[r2SCAN+rVV10] As1 Cs1 O6 Te1 [P312, no. 149]: net spin moment = 0.00 μB/atom
[HSE06 hybrid DFT] lithium scandium bromide (Li3ScBr6) [C2/m, no. 12]: calculated min. direct gap = 4.44 eV
[r2SCAN meta-GGA] Fe1 Pd7 [P63/mmc, no. 194]: calculated VBM–CBM gap = 0.00 eV
[r2SCAN meta-GGA] KLiFe2O4 [Pc]: maximum magnetic moment on an individual atom = 3.49 μ_B, spontaneous magnetization = 0.00 T, magnetic energy difference ΔE = E_other − EFM (lowest-energy other order) = -434 meV per magnetic atom
[r2SCAN meta-GGA] wurtzite lithium bromide [P63mc, no. 186]: modulus of rigidity (G) = 7.2 GPa, E-modulus = 20 GPa; vs measured: LiBr (NaCl structure, Fm-3m): Young's modulus = 37.67 GPa (polycrystal, 298 K, Voigt-Reuss-Hill average of single-crystal constants, from single-crystal elastic constants); LiBr (rock salt, Fm-3m): shear modulus = 14.7 GPa (300 K, Hill average of single-crystal elastic constants, ultrasonic pulse)
[r2SCAN+U] Ag5NiCl12 [P-1]: ρ = 3.88 g cm⁻³, formation energy with respect to competing phases = 22 meV/atom
[r2SCAN meta-GGA] B3 Li1 [R-3m, no. 166]: net spin moment = 0.00 μB/atom
[r2SCAN linear response] AgFeSe2 [Pna21], transition: Néel: paramagnetic Curie temperature θp from linear-response theory = -1217 K, width of the magnon spectrum calculated by linear response = 167 meV, magnon velocity from linear response = 66.2 km s⁻¹
[r2SCAN meta-GGA] F5 N1 Rb2 W1 [Cm, no. 8]: ρ = 5.01 g cm⁻³, formation energy with respect to competing phases = 10 meV/atom, crystal binding energy relative to isolated atoms = 4.67 eV atom⁻¹
[DFT (PBE)] B4 Os4 Y1 [P42/nmc, no. 137]: bulk elastic modulus = 275 GPa
[r2SCAN meta-GGA] lead tetrafluoride (PbF4) [P6222, no. 180]: mean atomic volume = 12.9 Å3/atom; vs measured: PbF4 (I4/mmm): volume = 14.48 Å³/atom (diffraction)
[r2SCAN meta-GGA] U2Co3Al [P63/mmc]: mean atomic volume = 14.6 Å3/atom